r2SCAN run on BaSF (space group C2/m) finished: formation energy = -2.96 eV/atom
PET-OMat-S (machine-learned potential) run on Rh3PtAl4 (space group #166) finished: average volume per atom = 13.8 Å³ per atom
rev-vdW-DF2 run on Y2CuZn4Ga3 (space group #115), +2% biaxial strain in the (100) plane finished: DOS within ~0.2 eV of E_F = 0.386 states/eV per atom
PET-OMat-S (machine-learned potential) run on Hf2ZrMoN2 (space group #38) finished: average volume per atom = 14.8 Å³ per atom
PBEsol run on Pd7Ge2Si2 (space group #156) finished: DOS within ~0.4 eV of E_F = 0.344 states/eV per atom
r2SCAN run on Al3Se2S (space group #12), Immm order finished: lattice parameter along the a axis = 6.542 angstrom, b = 11.32 angstrom, unit-cell parameter c = 3.794 angstrom, density = 3.916 g cm⁻³, ⟨d_NN⟩ = 2.625 angstrom
LDA run on CdHg4SeTe4 (space group Imm2) finished: formation energy = -0.17 eV/atom
HSE06 run on thallium manganese fluoride (space group #221), -1% uniaxial strain along [001] finished: magnetization M = 0.00 μ_B/atom
LDA run on alpha-cesium perrhenate (space group #141), at 2 GPa finished: calculated energy band gap = 4.31 eV
LDA run on CuSiSbS (space group #160) finished: average volume per atom = 20.7 Å³ per atom
HLE17 run on LaFeSi2 (space group #63) finished: DOS within ~0.2 eV of E_F = 0.543 states/eV per atom
LDA run on copper peroxide (space group #166) finished: DOS within ~0.2 eV of E_F = 0.769 states/eV per atom, average band velocity magnitude at E_F = 2.660 10⁵ m/s, relative total energy (Cmcm phase taken as zero) = 41.00 meV atom⁻¹
r2SCAN run on Mg4Zr4Pd7Pt (space group #8) finished: DOS within ~0.4 eV of E_F = 0.584 states/eV per atom
PBEsol run on TlSrF3 (space group #221) finished: median optical transition energy = 7.801 eV
r2SCAN run on In2CrO6 (space group #121) finished: density = 5.649 g cm⁻³, ⟨d_NN⟩ = 1.891 angstrom, lattice parameter along the a axis = 3.949 angstrom, unit-cell parameter c = 14.24 angstrom, mean Cr-site bond distance (CN = 4) = 1.653 angstrom
PBEsol run on 36H-SiC (space group P3m1), -2.25% biaxial strain in the (0001) plane finished: average volume per atom = 9.9 Å³ per atom [experimental value: unstrained SiC (P3m1): volume = 10.33 Å³/atom (diffraction)]
LDA run on rutile magnesium fluoride (space group #136), +3% biaxial strain in the (110) plane finished: average volume per atom = 11.2 Å³ per atom [experimental value: unstrained MgF2 (P42/mnm): volume = 10.87 Å³/atom (diffraction)]
rVV10 run on IrSeBr (space group #59), at 3 GPa finished: average volume per atom = 22.5 Å³ per atom
SevenNet-l3i5 (machine-learned potential) run on HfAgSi2 (space group #129), on the lattice of HfCuSi2 finished: bulk modulus K = 211 GPa
MS-B86bl run on Mg4MnPd5 (space group #123) (remark: not the ground state; doubtful) finished: DOS within ~0.2 eV of E_F = 0.298 states/eV per atom
HSE06+D3(BJ) run on ZrSn2S2Te2Se2 (space group #12) finished: calculated energy band gap = 0.00 eV
BEEF-vdW run on V2TaC2 (space group #15), on the lattice of Zr2TaC2 finished: DOS within ~0.2 eV of E_F = 0.685 states/eV per atom, spin polarisation near the Fermi level = 20.57 %, largest atomic spin magnetic moment = 1.068 μ_B
GW (G0W0 from r2SCAN) run on Sr2SiH8 (space group #12) finished: calculated lowest direct bandgap = 5.033 eV
r2SCAN+SOC run on IrCo (space group #221) (remark: not the ground state) finished: DOS within ~0.2 eV of E_F = 0.684 states/eV per atom, largest atomic spin magnetic moment = 2.273 μ_B, magnitude of the largest atomic orbital magnetic moment = 0.161 μ_B
PBEsol run on HfTa3Si2C6 (space group P3m1) finished: average volume per atom = 13.0 Å³ per atom
PBEsol run on RbCrS2O8 (space group #147) finished: magnetization M = 0.25 μ_B/atom [experimental value: saturation moment per atom = 0.25 μB (powder, 1.8 K, magnetisation against field)]
vdW-DF2 run on Sr2HfSbO6 (space group #14) finished: DOS within ~0.4 eV of E_F = 0.198 states/eV per atom
HSE06 run on UFe4Si4 (space group #87) (remark: not the ground state) finished: magnetization M = 0.23 μ_B/atom
HSE06 run on wolframite-type scandium tantalate, -1.2% uniaxial strain along [010] finished: calculated energy band gap = 5.76 eV
PBEsol run on Cu6GaSb (space group #25) finished: formation energy = -0.02 eV/atom
HSE06 run on LaBiS (space group #129), -2.4% biaxial strain in the (001) plane finished: calculated energy band gap = 0.00 eV
r2SCAN run on WSnSeS3, 2D sheet, on the lattice of WReSeS3 (remark: doubtful) finished: work function = 5.54 eV